{"compound": "CdI2-type magnesium chloride", "system": "2D form, 3 layers thick", "method": "HSE06@PBE", "ionization potential [eV]": 9.05}
{"compound": "c-boron phosphide", "system": "(110) surface, 11.2 Å thick film", "method": "HSE06", "ionization potential [eV]": 6.08}
{"compound": "Ag2GeS3", "space_group": "Cmc21", "system": "(010) surface, 10.6 Å thick film", "method": "HSE06@PBE", "ionization potential [eV]": 6.44}
{"compound": "cadmium chloride", "space_group": "R-3m", "system": "2D form, 1L", "method": "HSE06", "ionization potential [eV]": 8.89}
{"compound": "ClH2Sc", "space_group": "P6/mmm", "system": "(11-20) surface, 3.6 Å thick film", "method": "LDA", "ionization potential [eV]": 6.47}
{"compound": "tin diselenide", "system": "2D form, in-plane strain ε_xx = ε_yy = +1.5%", "method": "HSE06", "ionization potential [eV]": 6.64}
{"compound": "orthorhombic antimony selenide", "space_group": "Pnma", "system": "2D form, 2 layers thick", "experiment": "Sb2Se3 (orthorhombic, Pbnm setting, Pnma): ionisation energy 5.13 eV ((100) face, XPS valence band edge and secondary electron cut-off)", "method": "LDA", "ionization potential [eV]": 5.27}
{"compound": "chalcopyrite silver indium selenide", "system": "(110) surface, 8.8 Å thick film", "method": "PBEsol+D3(BJ)", "ionization potential [eV]": 5.64}
{"compound": "carbon", "system": "substitutional P atom in a sheet, 5.56% P-doped", "method": "PBE", "ionization potential [eV]": 4.51}
{"compound": "B1 silver chloride", "system": "(110) surface, 3.9 Å thick film", "experiment": "AgCl (Fm-3m): ionisation energy 6 eV (photoemission threshold)", "method": "r2SCAN", "ionization potential [eV]": 6.39}
{"compound": "Cl5IPb3", "system": "2D form", "method": "PBEsol", "remark": "doubtful", "ionization potential [eV]": 6.93}
{"compound": "Ga3AlSb4", "space_group": "Cm", "system": "(010) surface, 10.8 Å film", "method": "HSE03", "ionization potential [eV]": 4.88}